Simulation summary

Compound & Space group & System & Theory & Remark & Result & lab value \\
\hline
YLuHgO2 & I4mm & - & DFT (PBEsol) & - & DOS within ~0.2 eV of EF 0.221 states/eV per atom; Voigt–Reuss–Hill shear modulus 38.48 GPa; Young's modulus (Voigt–Reuss–Hill average) 100.2 GPa; c11 155.9 GPa; c12 78.16 GPa; c13 51.35 GPa & - \\
ZrTi2Pt3GeSi2 & Cm & - & hybrid DFT (HSE06) & - & avg. distance from Ti to its 4 NNs 2.549 Å; avg. distance from Zr to its 4 NNs 2.642 Å & - \\
Ca5Se4Te & I4/m & -2% biaxial strain in the (001) plane & WC & - & total energy per atom referenced to zero strain 9.055 meV per atom; direction-averaged in-plane stress σip (positive for tension) -2.828 GPa & - \\
AuCrO2 & P63/mmc, #194 & - & LDA+U & not the ground state & magnetic moment 0.75 μ_B/atom & - \\
PdGeS4 & P2/m, #10 & - & DFT (LDA) & - & formation energy per atom -0.40 eV per atom & - \\
NiAs-type CrSe & P63/mmc & - & DFT (PBEsol) & not the ground state & volume 17.0 Å³/atom & volume 17.97 Å³/atom (diffraction) \\
η-Ti3N2 & R-3m & - & PET-OMat-S (machine-learned potential) & - & Voigt–Reuss–Hill shear modulus 88.70 GPa; Young's modulus (Voigt–Reuss–Hill average) 230.2 GPa; c11 365.4 GPa; c12 87.00 GPa; c13 116.0 GPa; c33 339.0 GPa & - \\
CaRhP & P-6m2, #187 & - & DFT (PBEsol) & - & volume 19.0 Å³/atom & - \\
calcium thioaluminate (CaAl2S4) & R-3m, #166 & - & HSE06+D3(BJ) & - & effective mass of electrons 0.29 mₑ & - \\
Cu2TaNbO6 & C2/m, #12 & - & DFT (PBEsol) & - & volume 13.8 Å³/atom & - \\
Nb2Ni & I4/mcm & - & SevenNet-0 (machine-learned potential) & - & Voigt–Reuss–Hill shear modulus 29.54 GPa; Young's modulus (Voigt–Reuss–Hill average) 84.55 GPa; c11 238.2 GPa; c12 186.8 GPa; c13 181.6 GPa; c33 267.5 GPa & - \\
Zr2TiS3H3Br3 & Cm, #8 & - & rVV10 & - & effective mass of electrons 1.44 mₑ & - \\